Calculated properties

Mn2Al3Ga3 (space group P2/m) | PBEsol | ΔHf: -0.13 eV per atom
BaSr4Ca (space group Amm2) | r2SCAN | ΔHf: 0.02 eV per atom
K2CAs2 (space group I4/mmm) | rSCAN (remark: doubtful: it includes the strain energy of another functional's geometry) | ΔHf: 0.02 eV per atom
BaRu2SiP (space group I4mm) | r²SCAN-L | ΔHf: -0.81 eV per atom
tristrontium tungstate (space group C2/m) | HSE06 (remark: doubtful: it includes the strain energy of another functional's geometry) | ΔHf: -2.78 eV per atom
AuOF (space group C2/m) | HSE06 (remark: doubtful: it includes the strain energy of another functional's geometry) | ΔHf: 0.00 eV per atom
RbLiCrO4 (space group P63) | HSE06 | ΔHf: -1.88 eV per atom
LaOH (space group F-43m) | RPA@r²SCAN (remark: doubtful: it includes the strain energy of another functional's geometry) | ΔHf: -2.32 eV per atom
TiV3C3 (space group R3m) | PET-MAD-S 1.6 (machine-learned potential) | ΔHf: -0.64 eV per atom
BaSr2Ag4 (space group Immm) | HSE06 | ΔHf: -0.27 eV per atom
FeGe2SeTe2 (space group Immm) | optB88-vdW (remark: not the ground state; doubtful: it includes the strain energy of another functional's geometry) | ΔHf: 0.05 eV per atom
chalcostibite copper antimony disulfide | MACE-MPA-0+D3(BJ) (machine-learned potential) | ΔHf: -0.34 eV per atom; vs observed: formation enthalpy = -127 kJ/mol (at 298 K, by electromotive force measurements)